Computed values

Compound; Space group; experiment; Theory; Volume [Å³/atom]
orthorhombic Ca2 Co1 O4; Cmce, #64; -; r²SCAN+U; 11.3
rhombohedral Be1 H4 Li2; R-3, #148; Be1 H4 Li2 (P21/c): volume = 8.76 Å³/atom (293 K, diffraction); DFT-r2SCAN; 13.5
tetragonal Al2 Fe1 Ru1; I4/mmm, #139; -; DFT-r2SCAN; 12.8
Pt2CrO6; Pm; -; r²SCAN+U; 10.4
orthorhombic Ir1 La4 Pt3; Pmm2, #25; -; DFT-r2SCAN; 24.9
monoclinic Mg1 Mn1 Sb2 Sr1; C2, #5; -; DFT-r2SCAN; 29.4
NiHPO4·3H2O; P1; -; r²SCAN+U+rVV10; 7.8
trigonal Ba1 Mg2 Sb2; P-3m1, #164; volume = 31.92 Å³/atom (diffraction); DFT-r2SCAN; 32.6
hexagonal B1 Be1 Zr1; P-6m2, #187; -; DFT-r2SCAN; 11.8
rhombohedral F6 Ni1 Zr1; R-3, #148; -; r²SCAN+U; 14.3
tetragonal Ba1 Ni2 Si4; I4/mmm, #139; -; DFT-r2SCAN; 19.3
tetragonal Cr1 O6 Ra2 W1; I4/mmm, #139; -; r²SCAN+U+rVV10; 14.3
hexagonal F1 S1 Zr2; P6_3/mmc, #194; -; DFT-PBE; 16.4
orthorhombic N2 Rb1 Re1; Cmce, #64; -; DFT-r2SCAN; 19.8
tetragonal C4 Cd1 N4 Ni1; I4/mmm, #139; -; DFT-r2SCAN; 19.1
rhombohedral perovskite LaCuO3; -; volume = 11.54 Å³/atom (diffraction); DFT-PBE; 11.8
cubic Ba1 Mg1 Si1; P2_13, #198; Ba1 Mg1 Si1 (P4/nmm): volume = 27.88 Å³/atom (diffraction); DFT-r2SCAN; 31.6
triclinic Cr2 Li3 O5; P1, #1; -; r²SCAN+U; 8.6
tetragonal Co2 Ge2 Na1; I4/mmm, #139; -; DFT-r2SCAN; 15.5
triclinic C20 F5 O2 Sb3; P-1, #2; -; r²SCAN+rVV10; 11.8
orthorhombic Ba1 Cl3 Li1; Cmcm, #63; -; r²SCAN+rVV10; 24.1
Cs2MoO2S2; C2/c; -; r²SCAN+rVV10; 27.5
Mg1 O1; -; volume = 9.34 Å³/atom (diffraction); r²SCAN+rVV10; 9.2
RbAg5S3; P4/nbm; RbAg5S3 (P-6): volume = 23.11 Å³/atom (diffraction); r²SCAN+rVV10; 20.5
Na3Co2O5; C2/m; -; r²SCAN+U; 9.8
Fe4Co2B3; I4/mcm; -; DFT-r2SCAN; 8.9
KLuTiO4; P4/nmm; -; DFT-HSE06; 13.5
hexagonal H1 Pd3 Tm1; P6_3/mmc, #194; -; DFT-r2SCAN; 14.2
orthorhombic Ca2 Cu1 Li4 N3; Cmmm, #65; -; DFT-HSE06; 13.5
orthorhombic B3 Re1 Ta1; Cmcm, #63; -; DFT-PBE; 9.7
orthorhombic Br1 O4 S1 Sc1; Pnma, #62; -; r²SCAN+rVV10; 16.5
orthorhombic F6 V1 Zr1; Imma, #74; F6 V1 Zr1 (Fm-3m): volume = 16.74 Å³/atom (diffraction); r²SCAN+U; 21.0